First-principles data

At the GGA-PBEsol level, FeB-type TiSi (ε_biax = +3% in the (010) plane) shows a d_max from Ti to its first coordination shell of 2.828 Å and a perpendicular strain ε⊥ along the (010) normal of -2.141 %.
According to r²SCAN, ordered In0.5Al0.5As0.5Sb0.5 in No. 6 (+0.75% uniaxial strain parallel to [100]) has a cell parameter a of 7.566 Å, a lattice constant b of 4.318 Å, a length of lattice vector c of 7.524 Å, a theoretical density of 4.862 g cm⁻³, a mean nearest-neighbour (NN) spacing of 2.583 Å and a shortest center-to-vertex distance in the As coordination polyhedron of 2.477 Å.
At the GGA-PBEsol level, Ga2AlN3 in No. 156 shows a static k value of 9.7.
According to RPBE, Zn2SeTe in P-4m2 (+1% biaxial strain in the (100) plane) has a mean atomic volume of 27.8 Å^3/atom.
At the MACE-MPA-0 (machine-learned potential) level, Si3GeSn2 in Imm2 shows a bulk modulus B0 of 69 GPa.
According to PET-MAD-S 1.6 (machine-learned potential), IrCoGe in No. 194 (at 3 GPa) has a mean atomic volume of 12.6 Å^3/atom.
According to SevenNet-0 (machine-learned potential), TiHf2NbO8 in No. 47 has a mean atomic volume of 12.1 Å^3/atom.
At the RPBE level, LaNi2ZnSi in No. 107 shows a density of electronic states g(E) within roughly 0.2 eV on either side of the Fermi level of 0.885 states/eV per atom.
According to PBE+D3(BJ), ordered In0.5Ga0.5N in No. 115 (+1% uniaxial strain parallel to [100]) has a mean atomic volume of 13.8 Å^3/atom.
At the GGA-PBEsol level, CsCl-type NiMn shows a density of electronic states g(E) within roughly 0.2 eV on either side of the Fermi level of 0.778 states/eV per atom, a degree of spin polarisation around EF of -65.11 % and a largest single-site spin moment (m_max) of 3.419 μB.
At the GGA-PBE level, InAl5 in No. 12 (+1.5% uniaxial strain parallel to [001]) shows a mean atomic volume of 18.4 Å^3/atom.
At the r²SCAN level, Ta3VO10 in No. 6 (ε_biax = -3% in the (001) plane) shows a cell parameter a of 3.776 Å, a lattice constant b of 3.676 Å, a length of lattice vector c of 13.05 Å, a theoretical density of 6.911 g cm⁻³, a mean nearest-neighbour (NN) spacing of 1.846 Å and a shortest center-to-vertex distance in the O coordination polyhedron of 1.615 Å.
According to rev-vdW-DF2, Zr2Si3C3Sn2 in No. 160 has a density of electronic states g(E) within roughly 0.2 eV on either side of the Fermi level of 0.416 states/eV per atom.
At the SevenNet-0 (machine-learned potential) level, NaBaTiBiO6 in No. 216 (remark: without LO-TO splitting) shows an ω_max(Γ) of 682 cm-1.
According to SCAN, BaMnSb2 in No. 139 (remark: not the ground state) has a density of electronic states g(E) within roughly 0.2 eV on either side of the Fermi level of 0.473 states/eV per atom, a degree of spin polarisation around EF of -45.78 % and a largest single-site spin moment (m_max) of 4.260 μB. In experiments on it, the ordered moment is 3.95 μB (for Mn, at 4 K, by neutron diffraction, on a single crystal).
According to GGA-PBEsol, Sr2ScNbO6 in No. 38 (ε_biax = -1.5% in the (010) plane) has a strain-induced change in total energy of 5.719 meV/atom and a mean in-plane stress (negative in compression) of -4.451 GPa.
According to DFT-LDA, ordered Cd0.5Hg0.5S in No. 156 (ε_biax = +0.8% in the (10-10) plane) has a minimum optical phonon frequency ω_min at the Γ point (imaginary modes negative) of 29.91 cm-1.
At the GGA-PBEsol level, CuAlO2 in No. 156 shows a mean atomic volume of 10.9 Å^3/atom. When CuAlO2 (R-3m) is measured, the volume is 10.04 Å³/atom (diffraction).
At the PBE0 level, HfSi3O8 in P-4 shows a calculated smallest valence-to-conduction band gap at the same k-point of 7.332 eV.
According to SevenNet-0 (machine-learned potential), GaAlO3 in No. 140 has a minimum optical phonon frequency ω_min at the Γ point (imaginary modes negative) of -312.4 cm-1.
At the PET-OMat-S (machine-learned potential) level, ordered HgS0.2Te0.8 in No. 160 shows an E_form of -0.13 eV atom⁻¹.
At the GGA-PBE level, NbMo2 in No. 139 shows a density of electronic states g(E) within roughly 0.2 eV on either side of the Fermi level of 0.489 states/eV per atom, a mean magnitude of the group velocity on the Fermi surface of 7.558 10⁵ m/s, a Hill-averaged shear modulus GH of 97.85 GPa, a Hill-averaged Young's modulus of 257.1 GPa, an elastic stiffness coefficient c11 of 409.5 GPa and an elastic stiffness coefficient c12 of 142.8 GPa.
According to r²SCAN, ordered InSe0.25S0.75 in No. 6 has a minimum optical phonon frequency ω_min at the Γ point (imaginary modes negative) of 40.00 cm-1.
According to r²SCAN, Mg4As2O9 in No. 147 (at 4 GPa) (remark: doubtful) has an orientationally averaged effective hole mass (harmonic average) of 2.389 m_e.
According to PET-OMat-S (machine-learned potential), HfTi3C3N in R3m (-1% biaxial strain in the (0001) plane) has a mean atomic volume of 10.5 Å^3/atom.
At the GGA-PBE level, AgCu2Sn in No. 6 (+3.6% uniaxial strain parallel to [001]) (remark: doubtful) shows a strain-induced change in total energy of 2.523 meV/atom.
At the r²SCAN level, α-Ta2C shows a density of electronic states g(E) within roughly 0.2 eV on either side of the Fermi level of 0.222 states/eV per atom and a mean magnitude of the group velocity on the Fermi surface of 4.974 10⁵ m/s.
According to MACE-MPA-0 (machine-learned potential), HfCo2Cu in No. 156 has an elastic stiffness coefficient c44 of 27.08 GPa, a Poisson's ratio νH in the Hill approximation of 0.406, a longitudinal sound velocity vl (polycrystalline) of 3.663 km s⁻¹, a polycrystalline transverse sound velocity of 1.456 km s⁻¹ and a Debye temperature ΘD from the average sound velocity of 204.3 K.
At the SevenNet-0 (machine-learned potential) level, SnWO5 in No. 6 (ε = +2.4% along [100], all other strain components zero) shows a strain-induced change in total energy of 5.937 meV/atom and a uniaxial stress σ (positive in tension) of 4.750 GPa.
According to EAM (force field), Co3Ag in P-6m2 has a mean atomic volume of 12.8 Å^3/atom.
At the rigid-ion Morse (force field) level, ordered Sn0.5Si0.5O2 in No. 31 (ε_biax = -1% in the (001) plane) shows a strain-induced change in total energy of 2.521 meV/atom and a mean in-plane stress (negative in compression) of -4.051 GPa.
According to GGA-PBE, Fe3AlO6 in No. 146 (+1.6% uniaxial strain parallel to [0001]) has a net spin moment of 0.50 μB/atom.